| formula | space group | case | experiment | functional | result |
|---|---|---|---|---|---|
| scheelite lutetium vanadate | - | +2.4% [100] uniaxial strain | - | DFT-r2SCAN | E_strained − E_unstrained 3.304 meV/atom; uniaxial stress (tension positive) 4.191 GPa |
| Ba₃In₂O₆ | #139 | -0.75% [100] uniaxial strain | unstrained Ba3In2O6 (I4/mmm): volume = 17.33 Å³/atom (diffraction) | DFT-r2SCAN | V/N 17 Å^3/atom |